Task: estimate the r²SCAN+rVV10 result for TiZrBa₂O₆ [No. 225].
Answer: total magnetic moment per atom 0.0 Bohr magnetons per atom

Task: estimate the r2SCAN result for monazite-type BiPO₄ [No. 14].
Answer: self-trapped hole (STH) binding energy 0.67 eV and STH level depth 2.01 eV

Task: estimate the PBE result for W Σ5(210) grain boundary with two B atoms.
Answer: boundary energy σ_GB -2.88 J/m², W_sep 5.43 J/m², E_seg (weakest-bound solute) -3.28 eV and dilation perpendicular to the boundary plane 0.647 Å

Q: What does r²SCAN+rVV10 give for K6PCl3 [R3]?
A: The total magnetic moment per atom is 0.0 Bohr magnetons per atom.

Q: What does r2SCAN give for RhMn₂Ge₂ [No. 187]?
A: The ΔE_f is -0.3 eV per atom.

Task: estimate the VASP (PBEsol with hybrid band edges) result for zinc-doped silicon with a dopant concentration of 10^15.1 cm⁻³, grown at 700 °C under a hydrogen partial pressure of 10^−2 bar and subsequently annealed at 675 °C (remark: in holes, at the solubility limit).
Answer: log10 of the doping limit per cubic centimeter 13.86

Task: estimate the Quantum ESPRESSO (PBE) result for 7e15 cm-3 doped 3C-SiC of thickness 10 µm.
Answer: V_(BR) 459 V, e⁻ drift velocity at breakdown 1.51 10⁷ cm/s and E_th for impact ionization by holes 2.62 eV

Q: What does r²SCAN+rVV10 give for a CdBr(105) slab [No. 139] (remark: perhaps lowered by a distortion)?
A: The surface energy is 0.2 J/m².

Task: estimate the r2SCAN result for a PtBaGe(210) slab [No. 198].
Answer: surface energy 0.9 J/m²

Task: estimate the HSE06 result for AlLiAs₂O₇ [No. 5].
Answer: theoretical band gap 5.6 eV

Task: estimate the r²SCAN+rVV10 result for PaCsO₃ [No. 227].
Answer: ΔE vs. competing phases 19 meV atom⁻¹

Task: estimate the PBE result for the (0001) surface of Cs2Li2Pt3Ga4 [P-3m1].
Answer: surface energy 0.1 J/m²

Task: estimate the r2SCAN result for UYO₄ [No. 123].
Answer: theoretical band gap 0.0 eV

Task: estimate the r²SCAN+D4 result for 2H-MoS₂.
Answer: volume 18 Å³ per atom
In the lab, it shows a volume of 17.86 Å³/atom (diffraction).

Task: estimate the VASP (PBEsol) result for SnO doped to 10^18.75 cm⁻³ with thallium and grown at 300 °C in 10^0 bar of hydrogen with the anion chemical potential a fraction 1 of the way from the anion-poor to the anion-rich limit (remark: hydrogen from H2 or its compound with the anion, whichever gives it the lower chemical potential).
Answer: log10 of the p-type carrier density in 1/cm³ 19.37 and supersaturation Δμ -0.0162 eV

Q: What does r²SCAN+rVV10 give for a delafossite CuYO₂(01-12) slab [No. 166]?
A: The surface energy is 0.9 J/m².

Q: What does r2SCAN give for Co₂YbGe₂ [No. 139]?
A: The crystal density is 9.35 g/cm^3, the ΔE vs. competing phases is -61 meV atom⁻¹, the energy of cohesion is 4.32 eV per atom and the density of states at the Fermi level is 0.60 per eV per atom.

Task: estimate the r²SCAN+rVV10 result for ThOBr₂ [No. 160].
Answer: crystal density 6.75 g/cm^3, ΔE vs. competing phases -29 meV atom⁻¹ and energy of cohesion 5.92 eV per atom

Task: estimate the r2SCAN result for the (001) surface of BaLaPt2 [Pmmn].
Answer: surface energy 0.3 J/m²

Q: What does HSE06+D3 give for SiAs₂ [No. 55]?
A: The theoretical direct band gap is 1.29 eV, the crystal density is 4.63 g/cm^3 and the ΔE vs. competing phases is -21 meV atom⁻¹.
Measurements on SiAs2 (Pbam) find a density of 4.3 g/cm³.

Task: estimate the the study of a defect (r²SCAN+rVV10, against HSE06's band edges) result for interstitial H in Ca2BiBr [R-3m].
Answer: mid-gap defect formation energy in the most favourable chemical-potential limit 0.56 eV and formation energy of interstitial H⁺ with the Fermi level at the valence band maximum 0.93 eV

Q: What does r2SCAN give for half-Heusler SnNiTh?
A: The total magnetic moment per atom is 0.0 Bohr magnetons per atom.

Task: estimate the HSE06 result for PbCdSb₂As₄P₈ [No. 62].
Answer: theoretical direct band gap 1.36 eV

Task: estimate the PBE result for a NpPa₃(111) slab [No. 221].
Answer: work function Φ 3.3 eV

Q: What does vdW-DF3-opt2 give for Nb₂HgTe₄ [No. 156]?
A: The total magnetic moment per atom is 0.0 Bohr magnetons per atom.

Task: estimate the r²SCAN+rVV10 result for RhLaAs [No. 129].
Answer: volume 21 Å³ per atom
When RhLaAs (I41md) is measured, the volume is 21.84 Å³/atom (diffraction).

Task: estimate the r²SCAN+rVV10 result for NbLi₃O₄ [No. 13].
Answer: crystal density 4.02 g/cm^3, ΔE vs. competing phases 6 meV atom⁻¹ and energy of cohesion 5.54 eV per atom

Task: estimate the learned potential, on a structure that it relaxed and DFT didn't result for a Co₃ReSi₄(10-11) slab [No. 146].
Answer: C adsorption energy from a machine-learned potential (geometry optimized with that potential, not DFT) 2.29 eV, O adsorption energy from a machine-learned potential (geometry optimized with that potential, not DFT) -0.64 eV and ΔΔE_ads(C − O) with both relaxation and energies from a machine-learning interatomic potential and no DFT relaxation 2.92 eV

Task: estimate the r²SCAN (on a learned potential's structures, which DFT didn't relax again where its forces were small, with any size correction from that potential's own relaxations) result for BaBe2Si2O7 [Pmn21] (ion: Cu, by: interstitial, directions: 1).
Answer: Cu interstitial migration energy E_m 1.41 eV

Q: What does r²SCAN+rVV10, against HSE06's band edges give for an antimony-for-tellurium substitution in AlZn₂CuTe₄ [No. 62]?
A: The acceptor energy level E_A measured from the top of the valence band is 0.38 eV, the ionization energy of the deepest defect level, measured from the nearer band edge is 0.38 eV and the classical capture barrier is 4.86 eV.

Task: estimate the r2SCAN result for Na4SnS4 [P-421c].
Answer: volume 24 Å³ per atom

Q: What does PBEsol give for the type-B NiSi₂/Si interface with Pt first and a doping concentration of 3 × 10²⁰ cm⁻³?
A: The W_sep is 2.26 J/m² and the depth of the Fermi level in the slab's own bands is 0.00 eV.